Computed values

When FeCoNi (space group #107) (under biaxial strain of +1% in the (100) plane) is calculated with GGA-PBE, the lattice constant c is 10.94 Å, the density is 8.482 g/cm³, the mean distance to the nearest neighbour is 2.469 Å, the shortest distance from Fe to its first shell of neighbours is 2.469 Å, the longest distance from Fe to its first shell of neighbours is 2.562 Å and the strain normal to the (100) plane is -0.837 %.
Measurements on EuSn3 (AuCu3 type, Pm-3m) find a formation enthalpy of -0.5473 eV/atom. When EuSn3 (space group #123) is calculated with r²SCAN, the formation energy is -0.48 eV per atom.
When MnCu4Al5 (space group #74) is calculated with GGA-PBE, the net magnetic moment is 0.23 μB per atom.
We ran GGA-PBEsol on ordered NiSi0.25Ge0.75 (space group #6) (under biaxial strain of -2.4% in the (100) plane) (remark: doubtful) and found that its energy relative to the unstrained cell is 10.90 meV/atom.
We ran GGA-PBE on Ga4Al2P3As3 (space group Cm) (+3% uniaxial strain along [010]) and found that its hole mass (harmonic mean over directions) is 0.189 m_e, its energy relative to the unstrained cell is 6.759 meV/atom and its uniaxial stress, positive in tension is 3.262 GPa.
We ran HSE06@PBE on ZrSiC2 (space group #186) and found that its calculated smallest direct gap is 1.704 eV.
We ran r²SCAN on Ba3CoGe5O14 (space group #150) and found that its largest spin moment on one atom is 2.710 μB.
When rubidium copper trifluoride (RbCuF3) (space group #221) (same cell size and shape as RbMnF3) is calculated with LDA, the mean distance to the nearest neighbour is 2.241 Å and the mean distance from the Cu site to its 6 nearest neighbours is 2.069 Å.
We ran r2SCAN+D3(BJ) on SnSSe (space group #164) and found that its shear modulus (Hill average) is 21.38 GPa, its Young's modulus (Hill average) is 53.13 GPa, its elastic constant C11 is 122.6 GPa, its elastic constant C12 is 33.38 GPa and its elastic constant C13 is 11.79 GPa.
We ran Stillinger-Weber (force field) on zinc-blende ZnS (space group F-43m) (+1% uniaxial strain along [110]) and found that its energy relative to the unstrained cell is 0.359 meV/atom and its uniaxial stress, positive in tension is 0.583 GPa.
In the lab, Sb2SeTe2 (R-3m) shows a volume of 30.32 Å³/atom (302 K, diffraction). We ran PBE+D3(BJ) on Sb2SeTe2 (space group #12) and found that its volume is 29.0 Å³ per atom.
When ditungsten nitride (W2N) (space group #141) is calculated with GGA-PBE, the density of states within about 0.2 eV of the Fermi level is 0.584 states/eV per atom.
When MnZnTe2 (space group #115) (under biaxial strain of -0.75% in the (001) plane) is calculated with GGA-PBEsol, the mean electron effective mass is 0.65 electron masses.
We ran PET-OMat-S (machine-learned potential) on Mn3CoNi8 (space group #47) and found that its shear modulus (Hill average) is 88.29 GPa and its Young's modulus (Hill average) is 226.1 GPa.
When NaEuTl2 (space group #123) is calculated with SevenNet-l3i5 (machine-learned potential) (remark: without LO-TO splitting), the highest zone-center phonon frequency is 120 cm⁻¹.
We ran GGA-PBEsol on Li2Nb4O11 (space group #12) and found that its lattice constant a is 15.88 Å, its lattice constant b is 3.740 Å, its lattice constant c is 9.799 Å, its density is 4.009 g/cm³, its mean distance to the nearest neighbour is 1.840 Å and its β of the conventional cell is 127.0 °.